Mg$_{3}$Sb (space group Pm-3m) / r2SCAN / Bader partial charge averaged over Mg sites: 0.97 e / Bader partial charge averaged over Sb sites: -2.91 e
BLaS$_{3}$ (space group C2/m) / r2SCAN shifted to the HSE06 gap / optical absorption edge at 1 μm⁻¹ (direct transitions only): 3.09 eV / calculated onset energy in excess of the band gap E$_{g}$: 0.24 eV / optical absorption edge at 10 μm⁻¹ (direct transitions only): 3.58 eV / 589 nm absorption coefficient due to k-conserving transitions: 0.00 per μm / ideal solar cell efficiency η (thickness L = 0.5 μm, direct absorption): 4.1 %
Ba2AgGa4Si3 (space group P-4m2) / r2SCAN / Re ε$_{r}$ at 633 nm wavelength: -3.1 / imaginary part of the dielectric function at 633 nm: 23
GaTe$_{4}$Ti$_{2}$ (space group C2/m) / HSE06 / maximum absolute site-projected moment within Ti spheres: 0.80 μ_B
Ba$_{2}$GeSi$_{2}$ (space group C2/m) / r2SCAN / ΔE$_{f}$: -0.5 eV atom⁻¹
Al$_{5}$Ca$_{2}$Pt$_{3}$ (space group Cmc2$_{1}$) / r2SCAN / partial DOS of Ca 3d states at E$_{F}$ per eV and Ca atom: 0.38 / partial DOS of Pt 5d states at E$_{F}$ per eV and Pt atom: 0.21 / partial DOS of Al 3p states at E$_{F}$ per eV and Al atom: 0.45
Ca$_{2}$MgPt$_{4}$Sb$_{3}$ (space group P-4m2) / r2SCAN / mean Ca Bader volume: 14.7 Å^3 / mean Mg Bader volume: 6.3 Å^3 / mean Pt Bader volume: 28.1 Å^3 / mean Sb Bader volume: 23.4 Å^3
BaCaCuO$_{3}$ (space group C2/m) / r2SCAN+U / V/N: 15 A^3/atom
Na2ZrSe2S (space group C2/m) / HSE06 / calculated E$_{g}$^dir: 2.18 eV / calculated band gap with SOC: 2.10 eV
RbSe$_{8}$Ti$_{5}$ (space group C2/m) / r2SCAN / partial DOS of Ti 3d states at E$_{F}$ per eV and Ti atom: 0.99 / partial DOS of Se 4p states at E$_{F}$ per eV and Se atom: 0.064
AgAs$_{2}$Sr$_{2}$ (space group C2/m) / r2SCAN+rVV10 / Re ε$_{r}$ at 633 nm wavelength: 15 / imaginary part of the dielectric function at 633 nm: 9.0
Ba2Mo2F11 (space group P32) / r2SCAN+U shifted to the HSE06 gap / n$_{∞}$: 1.60 / ε$_{∞}$: 2.57 / RI at 589 nm: 1.61 / long-wavelength birefringence: 0.003 / double refraction for 589 nm light: 0.009 / optical absorption edge at 1 μm⁻¹ (direct transitions only): 1.63 eV
C$_{18}$H$_{12}$O$_{14}$Yb$_{2}$ (space group P-1) / r2SCAN+rVV10 / elastic stiffness constant C$_{44}$: 11.0 GPa / elastic stiffness constant C$_{55}$: 14.3 GPa / elastic stiffness constant C$_{66}$: 21.5 GPa / elastic stiffness constant C$_{14}$: 6.2 GPa / elastic stiffness constant C$_{15}$: -6.2 GPa / elastic stiffness constant C$_{16}$: -13.7 GPa
InSnY (space group Cmcm) / r2SCAN / incompressibility: 61 GPa
YPtP (space group P63/mmc) / r2SCAN / CIE L*: 69 / color coordinate a*: -1 / b* value: 4 / C*: 4
Ca2Ag3AuAl4 (space group P-4m2) / r2SCAN (remark: metallic, and in good metals electrons carry most of the heat) / B/G: 2.93 / longitudinal sound velocity: 4.30 km s⁻¹ / transverse speed of sound: 2.08 km s⁻¹ / Debye velocity: 2.34 km s⁻¹ / θ$_{D}$: 254 K / minimum lattice thermal conductivity κ$_{min}$: 0.63 W/mK
C$_{10}$H$_{10}$Cl$_{6}$N$_{2}$Os (space group Ibam) / r2SCAN+rVV10 / ΔE$_{f}$: -0.3 eV atom⁻¹
BaS$_{3}$Te (space group Pnma) / r2SCAN+rVV10 / Bader partial charge averaged over Ba sites: 1.55 e / Bader partial charge averaged over Te sites: 1.17 e / Bader partial charge averaged over S sites: -0.91 e
strontium hafnate (space group Pnma) / r2SCAN / hole effective mass along the c axis: 3.2 m_e / m$_{h}$* along a: 4.0 m_e / b-axis hole mass m$_{h}$,b: 4.1 m_e
Cl$_{6}$KLiPt (space group P312) / r2SCAN+rVV10 / m*$_{DOS}$ (electrons): 8.9 m_e / effective density of states for electrons at T = 300 K: 6.6e+20 per cm³ / E$_{CB2}$ − E$_{CB1}$: 0.05 eV / effective mass of holes: 5.5 m_e / hole DOS effective mass: 10 m_e / effective DOS N$_{v}$ (T = 300 K): 8.3e+20 per cm³
Cl$_{6}$Cu$_{2}$KTl (space group R-3) / r2SCAN+rVV10 shifted to the HSE06 gap / n$_{∞}$: 2.34 / ε$_{∞}$: 5.49 / RI at 589 nm: 2.95 / long-wavelength birefringence: 0.621 / double refraction for 589 nm light: 0.848 / optical absorption edge at 1 μm⁻¹ (direct transitions only): 1.33 eV
Br$_{2}$CuSe$_{6}$ (space group P-1) / r2SCAN+rVV10 / ΔE$_{hull}$: 9 meV per atom / E$_{coh}$: 2.72 eV atom⁻¹ / theoretical density: 4.98 g/cm3
EuGa$_{2}$ (space group Imma) / r2SCAN / mean Eu Bader volume: 20.8 Å^3 / mean Ga Bader volume: 22.4 Å^3
Ce2UNpN4 (space group P2/m) / r2SCAN / Bader partial charge averaged over Ce sites: 1.53 e / Bader partial charge averaged over U sites: 2.05 e / Bader partial charge averaged over Np sites: 1.83 e / Bader partial charge averaged over N sites: -1.74 e
Ir$_{2}$RhTi$_{3}$ (space group P4/mmm) / r2SCAN / number of 3d electrons per titanium atom in filled states: 2.8 / Ti 3d-band center vs. E$_{F}$ (occupied states): -2.80 eV / number of 4d electrons per rhodium atom in filled states: 8.3 / Rh 4d-band center vs. E$_{F}$ (occupied states): -3.36 eV / number of 5d electrons per iridium atom in filled states: 8.0 / Ir 5d-band center vs. E$_{F}$ (occupied states): -3.75 eV
C$_{8}$H$_{9}$BrF$_{3}$NO (space group P1) / r2SCAN+rVV10 / V/N: 10 A^3/atom [measured: volume 10.84 Å³/atom (200 K, diffraction)]
perovskite CrO$_{3}$Tl / r2SCAN+U / V/N: 11 A^3/atom
CuO$_{9}$P$_{3}$ (space group Cc) / r2SCAN / incompressibility: 70 GPa
Ba2Pt4ZnAs3 (space group P-4m2) / r2SCAN / principal component of the electric field gradient at the barium site: 2.23 ×10²¹ V/m² / (V$_{xx}$ − V$_{yy}$)/V$_{zz}$ at the Ba site: 0.77 / modulus of the barium nuclear quadrupole coupling e²Qq/h: 12.7 MHz / highest ν$_{NQR}$(Ba): 6.96 MHz / principal component of the electric field gradient at the zinc site: 3.46 ×10²¹ V/m² / (V$_{xx}$ − V$_{yy}$)/V$_{zz}$ at the Zn site: 0.00
KLiO$_{7}$S$_{2}$ (space group P-1) / HSE06 / calculated E$_{g}$^dir: 7.76 eV / calculated band gap with SOC: 7.76 eV
Bi$_{2}$CaCs$_{2}$Eu (space group P-4m2) / r2SCAN+rVV10 shifted to the HSE06 gap / n$_{∞}$: 2.44 / ε$_{∞}$: 5.94 / RI at 589 nm: 2.74 / long-wavelength birefringence: 0.019 / double refraction for 589 nm light: 0.084 / optical absorption edge at 1 μm⁻¹ (direct transitions only): 1.66 eV
Sr3UO6 (space group P21/c) / r2SCAN / elastic stiffness constant C$_{46}$: -5.3 GPa